G0W0 from r2SCAN gives zinc blende MgSe (F-43m) (start: r²SCAN) a minimum direct G0W0 band gap (r2SCAN starting point) of 4.63 eV and a minimum direct gap minus fundamental gap from G0W0 on top of r2SCAN of 0.00 eV. In experiments on MgSe (F-43m), the band gap is 4.05 eV (zinc blende, 300 K). G0W0 from r2SCAN gives chalcopyrite BeSiP2 (start: r²SCAN) a minimum direct G0W0 band gap (r2SCAN starting point) of 2.22 eV and a minimum direct gap minus fundamental gap from G0W0 on top of r2SCAN of 0.00 eV. G0W0 from r2SCAN predicts that kyanite-type Al2GeO5 (P-1) (start: r²SCAN) has a minimum direct G0W0 band gap (r2SCAN starting point) of 7.55 eV and a minimum direct gap minus fundamental gap from G0W0 on top of r2SCAN of 0.11 eV. G0W0 from r2SCAN predicts that KVO3·H2O (Pna21) has a minimum direct G0W0 band gap (r2SCAN starting point) of 5.70 eV and a minimum direct gap minus fundamental gap from G0W0 on top of r2SCAN of 0.08 eV. G0W0 from r2SCAN gives Y2VO4(AsO4) (I-4m2) a minimum direct G0W0 band gap (r2SCAN starting point) of 6.01 eV and a minimum direct gap minus fundamental gap from G0W0 on top of r2SCAN of 0.00 eV. G0W0 from r2SCAN gives Hf5Pt2Cu3In3Sn2 (C2) (start: r²SCAN) a minimum direct G0W0 band gap (r2SCAN starting point) of 0.52 eV and a minimum direct gap minus fundamental gap from G0W0 on top of r2SCAN of 0.25 eV. G0W0 from r2SCAN gives K5Pt2H2S4O12ICl4 (Cm) (start: r²SCAN) a minimum direct G0W0 band gap (r2SCAN starting point) of 2.83 eV and a minimum direct gap minus fundamental gap from G0W0 on top of r2SCAN of 0.00 eV. G0W0 from r2SCAN predicts that leiteite (ZnAs2O4) (start: r²SCAN) has a minimum direct G0W0 band gap (r2SCAN starting point) of 6.06 eV and a minimum direct gap minus fundamental gap from G0W0 on top of r2SCAN of 0.18 eV. G0W0 from r2SCAN gives Ir2(SO4)3 (R-3) (start: r²SCAN) a minimum direct G0W0 band gap (r2SCAN starting point) of 4.55 eV and a minimum direct gap minus fundamental gap from G0W0 on top of r2SCAN of 0.02 eV. G0W0 from r2SCAN predicts that L21 Fe2TaAl (start: r²SCAN) has a minimum direct G0W0 band gap (r2SCAN starting point) of 0.72 eV and a minimum direct gap minus fundamental gap from G0W0 on top of r2SCAN of 0.20 eV. G0W0 from r2SCAN gives Li3Mg2Al7Sb4Te8 (P1) (start: r²SCAN) a minimum direct G0W0 band gap (r2SCAN starting point) of 2.46 eV and a minimum direct gap minus fundamental gap from G0W0 on top of r2SCAN of 0.00 eV. G0W0 from r2SCAN predicts that Ag2CuPO4 (P1) (start: r²SCAN) has a minimum direct G0W0 band gap (r2SCAN starting point) of 2.17 eV and a minimum direct gap minus fundamental gap from G0W0 on top of r2SCAN of 0.63 eV. G0W0 from r2SCAN predicts that LaLuS3 (Pnma) (start: r²SCAN) has a minimum direct G0W0 band gap (r2SCAN starting point) of 4.36 eV and a minimum direct gap minus fundamental gap from G0W0 on top of r2SCAN of 0.36 eV. G0W0 from r2SCAN predicts that InAlO3 (Pnma) (start: r²SCAN) has a minimum direct G0W0 band gap (r2SCAN starting point) of 5.28 eV and a minimum direct gap minus fundamental gap from G0W0 on top of r2SCAN of 0.00 eV. G0W0 from r2SCAN predicts that CaBiAlTiO6 (R3) (start: r²SCAN) has a minimum direct G0W0 band gap (r2SCAN starting point) of 5.19 eV and a minimum direct gap minus fundamental gap from G0W0 on top of r2SCAN of 0.38 eV. G0W0 from r2SCAN gives SnSO4 (Pnma) a minimum direct G0W0 band gap (r2SCAN starting point) of 6.89 eV and a minimum direct gap minus fundamental gap from G0W0 on top of r2SCAN of 0.02 eV. G0W0 from r2SCAN predicts that ZnAlPSe (R3m) (start: r²SCAN) has a minimum direct G0W0 band gap (r2SCAN starting point) of 3.24 eV and a minimum direct gap minus fundamental gap from G0W0 on top of r2SCAN of 0.12 eV. G0W0 from r2SCAN predicts that CdBeTe2 (Pna21) (start: r²SCAN) has a minimum direct G0W0 band gap (r2SCAN starting point) of 3.12 eV and a minimum direct gap minus fundamental gap from G0W0 on top of r2SCAN of 0.00 eV. G0W0 from r2SCAN gives orthorhombic SrPbO3 (Pnma) (start: r²SCAN) a minimum direct G0W0 band gap (r2SCAN starting point) of 1.57 eV and a minimum direct gap minus fundamental gap from G0W0 on top of r2SCAN of 0.00 eV. Experimentally, it has a band gap of 1.76 eV (optical). G0W0 from r2SCAN predicts that Lu2Hf2O7 (Cm) (start: r²SCAN) has a minimum direct G0W0 band gap (r2SCAN starting point) of 5.88 eV and a minimum direct gap minus fundamental gap from G0W0 on top of r2SCAN of 0.00 eV. G0W0 from r2SCAN gives Sr2P2S6 (P21/c) (start: r²SCAN) a minimum direct G0W0 band gap (r2SCAN starting point) of 4.99 eV and a minimum direct gap minus fundamental gap from G0W0 on top of r2SCAN of 0.00 eV. G0W0 from r2SCAN predicts that Cs4SrHgF8 (P4/mbm) (start: r²SCAN) has a minimum direct G0W0 band gap (r2SCAN starting point) of 5.40 eV and a minimum direct gap minus fundamental gap from G0W0 on top of r2SCAN of 0.00 eV. G0W0 from r2SCAN gives Mg5Bi2Te2 (P-4m2) (start: r²SCAN) a minimum direct G0W0 band gap (r2SCAN starting point) of 2.06 eV and a minimum direct gap minus fundamental gap from G0W0 on top of r2SCAN of 0.03 eV. G0W0 from r2SCAN predicts that CrVO4-type InPO4 (Cmcm) (start: r²SCAN) has a minimum direct G0W0 band gap (r2SCAN starting point) of 5.94 eV and a minimum direct gap minus fundamental gap from G0W0 on top of r2SCAN of 0.29 eV.